First-principles data

## Ta1 Te8 Zr3 [R-3m, #166], two-dimensional structure, 1 ML
rVV10 results
remark: doubtful
work function: 4.78 eV

## β-cristobalite SiO2 [I-42d, #122], Ir substituting for Si (Ir_{Si}), x_Ir = 25%
r2SCAN meta-GGA results
net spin moment of the cell: 1 μB
largest spin moment on one atom: 0.499 μB

## Ga2 Ir1 La5 [Pbam, #55], neutral La vacancy (V_{La}) (next to 1 Ir), calculated in a cell of 32 atoms
r2SCAN+D3(BJ) results
density of states within about 0.4 eV of the Fermi level: 0.926 states/eV per atom

## Ag1 In1 Se1 Te1 (11-20) [R3m, #160], 8.9 Å thick layer
r2SCAN meta-GGA results
calculated band gap: 0.62 eV

## H4 La2 Te1 [R-3m, #166]
PBE0 results
calculated widest gap near the Fermi level: 3.207 eV
calculated gap between filled and empty levels: 3.207 eV

## Ge1 P1 [R3m, #160], two-dimensional structure, 2 layers thick
HSE12 results
calculated smallest direct gap: 2.791 eV
experiment: bulk Ge1 P1 (C2/m): band gap = 0.9 eV

## Cl1 H1 Ni1 O1 (11-20) [P63mc, #186], 5.0 Å thick layer
HISS results
ionization energy: 8.22 eV

## Fe1 Nb2 Pt1 Sn2 [Fdd2, #43], P substituting for Sn (P_{Sn}), site fraction 1/8
HSE06 hybrid DFT results
substitution energy: 0.30 eV

## S1 Se4 Te3 Ti2 Zr2 [Pm, #6]
rev-vdW-DF2 results
energy of formation: -1.11 eV/atom

## Mo2 V7 (1 0 0) [C2/m, #12], 17.9 Å thick layer
r2SCAN+D3(BJ)-ATM results
remark: doubtful: it includes the strain energy of another functional's geometry
surface energy: 3.34 J/m2

## L12 TiPd3 [Pm-3m], (311) surface, 3.5 Å film
GGA-PBEsol results
surface energy: 2.24 J/m2

## Ge4 Sc3 [Cmcm, #63], neutral Sc vacancy (V_{Sc}) (7-fold site), Sc-rich environment, 42 atoms per supercell
HSE06 hybrid DFT results
remark: doubtful: it includes the strain energy of another functional's geometry
defect formation energy: 3.59 eV

## Cl5 Co1 La4 [C2/m, #12]
r2SCAN meta-GGA results
energy of formation: -1.93 eV/atom

## Rb2 Sc1 Se4 Y1 [P2/m, #10], Hf substituting for Sc (Hf_{Sc}), site fraction 1/4
r2SCAN+D3(BJ)-ATM results
remark: doubtful
net spin moment of the cell: 0.309 μB
largest spin moment on one atom: 0.057 μB

## antiperovskite Ca3SnO, Ba substituting for Ca (Ba_{Ca}), site fraction 1/21
r2SCAN+D3(BJ)-ATM results
calculated gap between filled and empty levels: 0.000 eV

## As1 S2 Si1 Y4 [P2/m, #10], In substituting for Si (In_{Si}), site fraction 1/4
DFT-LDA results
remark: doubtful: it includes the strain energy of another functional's geometry
substitution energy: 1.48 eV

## Cl6 Li1 Rb1 Te1 [P312, #149], neutral Rb interstitial (Rb_{i}), 27-atom simulation cell, with respect to the elemental phases
r2SCAN+D4 results
defect formation energy: -1.55 eV

## Pb3SnTe4 [R-3m], Sb substituting for Te (next to 3 Pb and 3 Sn), 1 in 16
GGA-PBEsol results
substitution energy: 0.99 eV

## Mg2 Sc3 Zr1 [P4/mmm, #123]
GGA-PBEsol results
density of states within about 0.4 eV of the Fermi level: 1.119 states/eV per atom
shear modulus (Hill average): 32.88 GPa
Young's modulus (Hill average): 82.45 GPa
elastic constant C11: 103.8 GPa
elastic constant C12: 21.51 GPa
elastic constant C13: 45.16 GPa

## Al1 In3 N3 P1 [P3m1, #156], neutral N interstitial (N_{i}), calculated in a cell of 32 atoms
r2SCAN meta-GGA results
density of states within about 0.4 eV of the Fermi level: 0.124 states/eV per atom

## As1 N2 Sb1 Ti4 [P-6m2, #187], O substituting for N (O_{N}), site fraction 1/8
MACE-MPA-0 (machine-learned potential) results
substitution energy: -1.13 eV

## Cu1 Ir1 Pd1 Ti1 (1 1 0) [F-43m, #216], 4.3 Å thick layer
HSE12s results
remark: doubtful: it includes the strain energy of another functional's geometry
surface energy: 1.97 J/m2

## HfRuPtSi2 [I-4m2], (100) surface, 5.9 Å film
WC results
density of states within about 0.2 eV of the Fermi level: 0.719 states/eV per atom

## Br1 I2 K1 Sr1 [Cmcm, #63]
r2SCAN meta-GGA results
energy of formation: -2.13 eV/atom